formula; symmetry; system; measured; method; remark; result
ScTiBiAlO6; R3; +1.6% isotropic strain within the (0001) plane; -; PBEsol; -; "density of states within about 0.2 eV of the Fermi level 0.265 states/eV per atom; spin polarisation near the Fermi level 10.26 %; largest spin moment on one atom 0.192 μB; energy relative to the unstrained cell 5.479 meV/atom; mean in-plane stress, positive in tension 5.118 GPa"
zinc-blende SiGe; F-43m; -; -; r2SCAN; -; bulk modulus 85 GPa
PdAuSn8; C222; -; -; PBE; doubtful; density of states within about 0.2 eV of the Fermi level 0.441 states/eV per atom
ordered Mg0.5Hg0.5O; P3m1; -; -; LDA; -; energy of formation -1.66 eV/atom
Si2GeO6; C2; -2% isotropic strain within the (001) plane; -; vdW-DF2; -; volume 12.8 Å³/atom
LaRu3Si2; P6/mmm; -; -; PET-MAD-S 1.6 (machine-learned potential); without LO-TO splitting; top optical phonon 396 cm-1
Ga2AlInO6; R3; pressurized to 4 GPa; -; PBEsol; -; "lattice constant a 5.042 Å; lattice constant c 13.47 Å; density 6.336 g/cm³; mean distance to the nearest neighbour 1.921 Å; shortest distance from In to its first shell of neighbours 2.070 Å; longest distance from In to its first shell of neighbours 2.273 Å"
ordered Hf0.5Zr0.5N; P-6m2; uniaxial [1-100] strain of +1.6%; -; r2SCAN; doubtful; mean Fermi velocity 4.773 10⁵ m/s
ordered AlAs0.25Sb0.75; Cm; +0.75% isotropic strain within the (010) plane; -; PBE; -; mean electron mass 0.09 m_e
SiO2; C2; -; SiO2 (P3221): optical gap = 9.65 eV (low-loss EELS onset); HSE06@PBE; -; computed band gap 7.54 eV
LuAgOS; I-4m2; -; -; HSE06; -; computed band gap 0.68 eV
Si2CGe; Pmn21; -2.25% biaxial strain in the (001) plane; -; PET-OMAD-S (machine-learned potential); -; volume 14.3 Å³/atom